When Al2 Ta1 Zr1 (P4/mmm, tetragonal) is calculated with r2SCAN, the softest optical mode frequency at q = 0 (negative if unstable) is 103.6 cm-1, the phonon-limited basal-plane resistivity at room temperature is 14.34 micro-ohm cm, the 300 K lattice-scattering resistivity along c is 17.90 micro-ohm cm, the electron-phonon coupling parameter is 0.426 and the 300 K electron mean free path is 8.715 nm. When Ga1 N2 Sc1 (R3̄m, rhombohedral) (at 16 GPa) is calculated with LDA, the orientationally averaged effective hole mass (harmonic average) is 0.666 mₑ. When Au1 Ta1 (Pm3̄m, cubic) is calculated with PW91, the atomic volume is 18.0 Å3/atom. We ran HSE06@PBE on zinc-blende BP (F4̄3m, cubic) and found that its calculated energy band gap is 1.96 eV. As measured, it has a band gap of 2.0 eV (300 K).